| compound | symmetry | functional | remark | result | experiment |
|---|---|---|---|---|---|
| tetragonal Ru-Pt-Ni-Al compound Ru2PtNiAl4 | P4/mmm, #123 | MACE-MPA-0 (machine-learned potential) | - | elastic modulus C44 96.54 GPa | - |
| rhombohedral AlGa3P3N | R3m, #160 | GFN1-xTB (tight binding) | - | elastic modulus C44 32.32 GPa; isotropic Poisson ratio (VRH) 0.277; Vickers hardness HV from an empirical formula 5.725 GPa; isotropic aggregate VP 5.839 km/s; speed of sound (shear waves, polycrystal) 3.245 km/s; θD from elastic constants 397.9 K | - |
| rhombohedral Zn2SnSiO6 | R3, #146 | rigid-ion Morse (force field) | - | elastic modulus C44 41.55 GPa; isotropic Poisson ratio (VRH) 0.313 | - |
| rhombohedral Mg2SnGeO6 | R3, #146 | rigid-ion Morse (force field) | - | elastic modulus C44 57.76 GPa; isotropic Poisson ratio (VRH) 0.294; isotropic aggregate VP 7.187 km/s; speed of sound (shear waves, polycrystal) 3.885 km/s; θD from elastic constants 586.5 K | - |
| rock-salt ZnTe | Fm-3m | r²SCAN | - | elastic modulus C44 23.63 GPa; isotropic Poisson ratio (VRH) 0.316; isotropic aggregate VP 3.744 km/s; speed of sound (shear waves, polycrystal) 1.943 km/s; θD from elastic constants 226.1 K | ZnTe (F-43m): Poisson's ratio = 0.3 (isotropic average of measured elastic constants), longitudinal speed of sound = 3.8 km/s (298 K); ZnTe (zinc blende, F-43m): Debye temperature = 215 K (effective value from Lamb-Mössbauer factor, 67Zn Mössbauer recoil-free fraction) |
| hexagonal zirconium chromium nitride (ZrCrN2) | P-6, #174 | SevenNet-l3i5 (machine-learned potential) | - | elastic modulus C44 16.90 GPa; isotropic Poisson ratio (VRH) 0.417; isotropic aggregate VP 6.621 km/s; speed of sound (shear waves, polycrystal) 2.498 km/s; θD from elastic constants 379.9 K | - |
| hexagonal Fe-Ni compound Fe5Ni | P-6m2, #187 | MACE-MPA-0 (machine-learned potential) | not the ground state | elastic modulus C44 28.62 GPa; isotropic Poisson ratio (VRH) 0.194; isotropic aggregate VP 3.649 km/s; speed of sound (shear waves, polycrystal) 2.248 km/s; θD from elastic constants 327.0 K | - |
| trigonal In3PAs2 | P3m1, #156 | GGA-PBE | doubtful | elastic modulus C44 22.91 GPa; isotropic Poisson ratio (VRH) 0.295; Vickers hardness HV from an empirical formula 3.706 GPa; isotropic aggregate VP 4.071 km/s; speed of sound (shear waves, polycrystal) 2.196 km/s; θD from elastic constants 238.7 K | - |
| tetragonal Fe-Co-Pd compound Fe3Co2Pd | P4/mmm, #123 | PET-OMat-S (machine-learned potential) | - | elastic modulus C44 99.87 GPa | - |
| tetragonal strontium scandium tantalum oxide (Sr2ScTaO6) | P4/mmm, #123 | SevenNet-l3i5+D3(BJ) (machine-learned potential) | - | elastic modulus C44 65.26 GPa | - |
| hexagonal SiGe | P-6m2, #187 | GFN1-xTB (tight binding) | - | elastic modulus C44 28.75 GPa | - |
| bcc Ta | - | r²SCAN | - | elastic modulus C44 77.11 GPa; isotropic Poisson ratio (VRH) 0.351; isotropic aggregate VP 4.182 km/s; speed of sound (shear waves, polycrystal) 2.006 km/s; θD from elastic constants 255.5 K | C44 = 81.8 GPa (single crystal, 298 K), Poisson's ratio = 0.35 (bcc, soft annealed), longitudinal speed of sound = 4159 m/s (293 K), transverse speed of sound = 2.09 km/s, Debye temperature = 240 K (low-temperature value) |
| trigonal Hg6S2Se3Te | P3m1, #156 | MACE-MPA-0 (machine-learned potential) | - | elastic modulus C44 11.39 GPa; isotropic Poisson ratio (VRH) 0.352; isotropic aggregate VP 2.807 km/s; speed of sound (shear waves, polycrystal) 1.340 km/s; θD from elastic constants 143.2 K | - |
| CsCl-type LiAu | Pm-3m | AM05 | - | elastic modulus C44 51.69 GPa; isotropic Poisson ratio (VRH) 0.364 | - |
| tetragonal magnesium copper zinc oxide (Mg2CuZnO4) | P4/mmm, #123 | MACE-MPA-0 (machine-learned potential) | - | elastic modulus C44 93.85 GPa; isotropic Poisson ratio (VRH) 0.296; isotropic aggregate VP 7.258 km/s; speed of sound (shear waves, polycrystal) 3.908 km/s; θD from elastic constants 607.5 K | - |
| rhombohedral scandium indium nitride (Sc3In2N5) | R-3m, #166 | PET-OMat-S (machine-learned potential) | - | elastic modulus C44 83.36 GPa | - |
| rhombohedral K4PCl | R-3m, #166 | PET-OMAD-S (machine-learned potential) | - | elastic modulus C44 6.71 GPa | - |
| trigonal Ti-Ag-Al compound TiAgAl | P3m1, #156 | MACE-MPA-0 (machine-learned potential) | - | elastic modulus C44 27.75 GPa; isotropic Poisson ratio (VRH) 0.373; isotropic aggregate VP 4.652 km/s; speed of sound (shear waves, polycrystal) 2.093 km/s; θD from elastic constants 272.9 K | - |
| tetragonal SnGeSe2 | P4/mmm, #123 | GGA-PBEsol | doubtful | elastic modulus C44 21.13 GPa; isotropic Poisson ratio (VRH) 0.246; isotropic aggregate VP 4.283 km/s; speed of sound (shear waves, polycrystal) 2.485 km/s; θD from elastic constants 284.9 K | - |
| tetragonal vanadium molybdenum silicide (VMo4Si10) | I4/mmm, #139 | PET-OMAD-S (machine-learned potential) | - | elastic modulus C44 162.5 GPa; isotropic Poisson ratio (VRH) 0.186; isotropic aggregate VP 8.179 km/s; speed of sound (shear waves, polycrystal) 5.079 km/s; θD from elastic constants 706.7 K | - |
| trigonal indium aluminum nitride (In3AlN4) | P3m1, #156 | SevenNet-l3i5 (machine-learned potential) | - | elastic modulus C44 49.90 GPa; isotropic Poisson ratio (VRH) 0.318; Vickers hardness HV from an empirical formula 8.718 GPa; isotropic aggregate VP 5.981 km/s; speed of sound (shear waves, polycrystal) 3.092 km/s; θD from elastic constants 420.8 K | - |
| tetragonal In2PAs | P-4m2, #115 | GFN1-xTB (tight binding) | - | elastic modulus C44 23.53 GPa; isotropic Poisson ratio (VRH) 0.359; Vickers hardness HV from an empirical formula 2.826 GPa; isotropic aggregate VP 4.081 km/s; speed of sound (shear waves, polycrystal) 1.915 km/s; θD from elastic constants 213.2 K | - |
| tetragonal indium gallium phosphide (InGa4P5) | I-4, #82 | MACE-MPA-0 (machine-learned potential) | - | elastic modulus C44 48.17 GPa; isotropic Poisson ratio (VRH) 0.278; Vickers hardness HV from an empirical formula 6.125 GPa; isotropic aggregate VP 5.649 km/s; speed of sound (shear waves, polycrystal) 3.130 km/s; θD from elastic constants 370.5 K | - |
| rhombohedral Nb2CSi | R-3m, #166 | PET-OMat-S (machine-learned potential) | - | elastic modulus C44 26.52 GPa; isotropic Poisson ratio (VRH) 0.404; isotropic aggregate VP 5.913 km/s; speed of sound (shear waves, polycrystal) 2.372 km/s; θD from elastic constants 328.8 K | - |